Calculated properties

crystal, space group, system, theory, remark, result, expt.
Ba₂Zr₆N₉, "P3̄1m, #162", -, r2SCAN, -, cell volume per atom 15.1 Å³ per atom, -
MgCd₅Sn₆As₁₂, "C2, #5", -, HSE06, -, calculated band gap including spin-orbit coupling 0.31 eV; crystal density 5.38 g/cm^3; ΔE vs. competing phases 0 meV atom⁻¹, -
TaNb4Bi, Pmmn, "(001) surface, slab: large", r2SCAN, -, meta-GGA (r2SCAN) adsorption energy for *H -0.65 eV; meta-GGA (r2SCAN) adsorption energy for *Cl -1.60 eV; r2SCAN adsorption energy of H relative to that of Cl 0.95 eV, -
Sc₂Zr₅O₁₃, "R3, #146", -, r2SCAN, -, magnetization M 0.00 μB per atom, -
Lu2(CN2)3, R-3c, -, r2SCAN, -, crystal density 4.67 g/cm^3; ΔE vs. competing phases -158 meV atom⁻¹; crystal binding energy relative to isolated atoms 6.39 eV per atom, -
MgTi4C2N3, Immm, (105) surface, r2SCAN, -, electron work function 3.65 eV, -
Ti₆S₇, "Pmm2, #25", -, r²SCAN+rVV10, -, heat of formation -1.59 eV per atom, -
BaPd, Cmcm, -, PBEsol, -, heat of formation -0.51 eV per atom, -
Os₂ZrSi(110) surface, "Fm3̄m, #225", -, r2SCAN, -, surface energy γ 2.19 J/m^2, -
Cu3As, P63/mmc, -, PBEsol, -, calculated VBM–CBM gap 0.00 eV, -
Li8Ag31AuF40, P1, (001) surface, r2SCAN, may be polar, surface energy γ 0.39 J/m^2, -
Li4MgIn2GeTe4S4, P-42m, -, r2SCAN, -, cell volume per atom 26.4 Å³ per atom, -
Bi₄InTe₇, "P3̄m1, #164", -, r²SCAN+rVV10, -, heat of formation -0.28 eV per atom, -
NaV₂O₄, "Pmmn, #59", -, r²SCAN+U, -, cell volume per atom 11.9 Å³ per atom, "NaV2O4 (C2/c): volume 11.58 Å³/atom (293 K, diffraction)"
Cu₃Pt₂Ta₂O₁₂(201) surface, "Pn3̄, #201", -, r²SCAN+U, may be polar, surface energy γ 1.69 J/m^2, -
Mg₂ZnO₃, "I4/mmm, #139", -, r2SCAN, -, self-trapping energy EST of a hole 0.15 eV; hole polaron level depth (ε_pol − E_VBM) 1.43 eV, -
MgZn2-type ErRe₂, -, -, r2SCAN, -, bulk modulus 222 GPa, -
ditungsten nitride(0001) surface, "P6₃/mmc, #194", -, r2SCAN, -, electron work function 5.73 eV, -
YAlWO5, Pbam, -, r2SCAN, -, cell volume per atom 11.4 Å³ per atom, -
Ag₃PbZn₂O₆, "C2/m, #12", neutral O monovacancy, r2SCAN, -, vacancy-induced change in total magnetic moment 0.00 μ_B, -
In₃₁Sn₈SbS₃₂, "R3, #146", -, HSEsol, -, heat of formation -0.57 eV per atom, -
Pt3Si, Immm, (121) surface, r2SCAN, "on (121), next to Pt", H₂O dissociation barrier starting from the gas-phase molecule at the r2SCAN level 0.33 eV; r²SCAN barrier height ΔE‡ for dissociating adsorbed H₂O 1.00 eV; r2SCAN transition-state energy for H₂O dissociation 0.33 eV; dissociative chemisorption energy of H₂O with fragments on neighbouring sites at the r²SCAN level 0.13 eV, -
TaSi₄N₇, "P6₃mc, #186", -, HSE06, -, heat of formation -1.01 eV per atom, -
K₄Li₃Tl₂Ga₃F₁₈, "Immm, #71", -, r2SCAN, -, heat of formation -2.95 eV per atom, -
Cu₂Mo₄O₁₃(101̄) surface, "P2/c, #13", -, r2SCAN, -, surface energy γ 0.27 J/m^2, -
KThMg₂P₂N, "P4/nmm, #129", -, r²SCAN+rVV10, -, shear modulus of elasticity 31 GPa; modulus of elasticity 78 GPa, -
Y₄RhSe₃(310) surface, "I4̄3m, #217", -, r2SCAN, -, electron work function 3.44 eV, -
Ca5Mg4V6O24, I4122, -, HSE06, -, cell volume per atom 12.3 Å³ per atom, -
HfTiSi4, Amm2, (001) surface, r2SCAN, -, surface energy γ 1.83 J/m^2, -
Ti2Mo7CuGe5C6, P31m, "(0001) surface, slab: large", r2SCAN, -, meta-GGA (r2SCAN) adsorption energy for *F -0.66 eV, -
CsK6Lu7Hf5O24, P-1, -, r2SCAN, -, heat of formation -3.25 eV per atom, -
NaSr₂SbTe(111) surface, "P4/nmm, #129", -, r²SCAN+rVV10, -, surface energy γ 0.53 J/m^2, -